First-principles data

compound	symmetry	case	method	result	experiment
WMnB2	#38	-	Meep, on r2SCAN	wire-grid polarisation extinction ratio for 365 nm light 27.2 dB; 365 nm transmittance as a wire-grid polarizer 65 %	-
Ba2CaSb2	#62	-	r2SCAN+rVV10	shear modulus 18 GPa; Young's modulus (Y) 44 GPa	-
Tl4HgZn5Te8	#5	temperature: 300	r²SCAN	lattice thermal conductivity along [001] at 300 K obtained by solving the BTE with r2SCAN force constants 0.42 W/mK	-
TaNiRuB2	Imm2	-	r²SCAN	net magnetization 0.00 μB per atom	-
Hf4NH5	#160	-	r²SCAN	volume 9.9 Å3/atom	-
GeSb2B6N6Te	#143	-	rev-vdW-DF2	volume 15.6 Å3/atom	-
BaSn2S2	#164	-	r2SCAN+rVV10	mass density 4.24 g/cc; E_compound − E_competing phases 97 meV atom⁻¹; E_coh 4.19 eV per atom; total density of states (TDOS) at EF 0.02 per eV per atom	-
Ti7N6	#148	-	r²SCAN	logarithmic average phonon frequency ω_log in r2SCAN 39.2 meV; clean-limit London penetration depth (r2SCAN) 67 nm; intrinsic coherence length ξ0 from r²SCAN 561 nm; λep⟨(ħω)²⟩ with the r²SCAN functional 871 meV²	-
ThPtSn	F-43m	temperature: 300	Boltzmann equation in r2SCAN	orientationally averaged κ_lat at 300 K from r2SCAN 4.1 W/mK; smallest principal value of the lattice thermal conductivity tensor at 300 K from the Boltzmann transport equation with r²SCAN 4.10 W/mK; κL,max/κL,min at 300 K (r2SCAN, BTE) 1.00; average frequency-normalised phonon linewidth at 300 K (Boltzmann transport, r2SCAN) 1.20 %; wave-like tunneling fraction of the lattice thermal conductivity at 300 K from the Boltzmann transport equation with r2SCAN 2.00 %	-
PdSiSe3	#12	-	perturbation theory (r2SCAN)	AMSET input high-frequency relative permittivity 8.0	-
Co2Al4O9	#165	temperature: 300, mass of: Co, mass: 69.7	Boltzmann equation in the hybrid HSE06, with Co's mass set to 69.7	direction-averaged lattice thermal conductivity κ_lat at 300 K from the HSE06 phonon BTE with one element's atomic mass altered 33.18 W/mK; phonon thermal conductivity κph in the best heat-conducting direction at 300 K from HSE06 Boltzmann transport, with the mass of one atomic species altered 33.34 W/mK; lattice thermal conductivity along the least conductive direction at 300 K (BTE, HSE06, atomic mass of one element changed) 32.85 W/mK; κL,max/κL,min at 300 K (HSE06 phonon BTE, mass of one element altered) 1.01; average κL without isotope scattering at 300 K (HSE06 BTE, one element's mass modified) 33.42 W/mK; HSE06-BTE average phonon linewidth normalized by frequency at 300 K with mass substitution on one element 0.55 %	-
RbKNaAlH2F4	P42/mmc	-	r²SCAN	mass density 3.07 g/cc; E_compound − E_competing phases 17 meV atom⁻¹; E_coh 3.85 eV per atom	-
Ba2MgMoO6	#225	temperature: 300	r2SCAN+U	largest eigenvalue of κ_lat (r2SCAN+U, phonon BTE, T = 300 K) 7.02 W/mK; average κL at 300 K without isotope scattering (r2SCAN+U, phonon BTE) 7.09 W/mK; four-phonon contribution to the total scattering rate of heat-carrying phonons at 300 K (BTE, r2SCAN+U) 5.8 %; phonon mean free path at 50% cumulative lattice thermal conductivity at 300 K (BTE, r2SCAN+U) 45.6 nm; a-axis lattice thermal conductivity κ_lat at 300 K (r2SCAN+U, phonon BTE) 7.02 W/mK; b-axis lattice thermal conductivity κl at T = 300 K from Boltzmann transport theory at the r²SCAN+U level 7.02 W/mK	-
BaSrZnMoO6	#216	-	PBEsol	mass density 6.30 g/cc; E_compound − E_competing phases 13 meV atom⁻¹	-
MgFeTi4O10	Amm2	-	r2SCAN+U, at 300 K with vibrations	V(300 K) from r2SCAN+U including phonons 11.63 Å3/atom	-
titanium(III) oxyfluoride (TiOF)	#123	-	r2SCAN, for the best-conducting or the mean polarisation	lowest plasmon energy for the most conductive or the average polarisation 2.99 eV	-
Cs8Zn3BeTi4O16	#1	-	DD-RSH-CAM with spin-orbit coupling	calculated energy gap 7.41 eV	-
La2GeI2	R-3m	-	r2SCAN+D4	net magnetization 0.00 μB per atom	-
Rb2Zn3Sn2Sb6	#217	temperature: 300	Boltzmann equation in r2SCAN	isotropic average of the lattice thermal conductivity tensor at 300 K (Boltzmann transport, r2SCAN meta-GGA) 1.12 W/mK; smallest principal value of the lattice thermal conductivity tensor at 300 K from the Boltzmann transport equation with r²SCAN 1.12 W/mK; κL,max/κL,min at 300 K (r2SCAN, BTE) 1.00; average frequency-normalised phonon linewidth at 300 K (Boltzmann transport, r2SCAN) 1.80 %; wave-like tunneling fraction of the lattice thermal conductivity at 300 K from the Boltzmann transport equation with r2SCAN 13.31 %	-
Na5C4S2	#71	-	r²SCAN	mass density 1.91 g/cc; E_compound − E_competing phases 47 meV atom⁻¹; E_coh 4.45 eV per atom; total density of states (TDOS) at EF 0.15 per eV per atom	-
Hf3TaBe4Ge4	#164	-	r²SCAN	shear modulus 109 GPa; Young's modulus (Y) 264 GPa	-
WTe7O24	#2	-	r²SCAN	volume 11.9 Å3/atom	-
Sn3GeO8	#71	(001) facet	r²SCAN	ionization energy 7.75 eV	-
TaMoN	#129	(001) facet	r²SCAN	surface formation energy 1.43 J m-2	-
Ni2Rh2Ir	C2/m	-	r2SCAN+rVV10	formation energy per atom 0.03 eV per atom	-
ScAl3N4	#156	temperature: 300, grain: 20	HSE06	BTE-calculated κ_latt in the direction of easiest heat flow at 300 K (DFT-HSE06) 96.15 W/mK; Tr(κL)/3 of the isotope-pure crystal at 300 K from the phonon Boltzmann equation with HSE06 79.46 W/mK; four-phonon scattering fraction for heat-carrying phonons at 300 K (BTE, HSE06) 3.0 %; thermal-conductivity-weighted median phonon mean free path at 300 K from HSE06 BTE calculations 67.1 nm; κph(300 K) along a from HSE06 Boltzmann transport calculations 96.15 W/mK; bb component of the lattice thermal conductivity tensor at 300 K (BTE with HSE06 force constants) 96.15 W/mK	-
Pr5OsTl2	#55	-	r²SCAN	bulk modulus K 52 GPa	-
Ba3GaN3	#62	-	HSEsol	calculated direct gap Eg^dir 1.92 eV; mass density 5.62 g/cc; E_compound − E_competing phases 59 meV atom⁻¹	-
BaLaCuTe3	#62	-	HSE06	calculated energy gap 1.21 eV	-
orthorhombic calcium stannate	-	-	HSE06	volume 12.3 Å3/atom	volume 12.42 Å³/atom (diffraction)
ZnGa3ON3	R3m	-	r²SCAN	mass density 5.99 g/cc; E_compound − E_competing phases 13 meV atom⁻¹; E_coh 4.26 eV per atom	-
Cs4Rb4Po	#87	-	r²SCAN	calculated energy gap 0.00 eV	-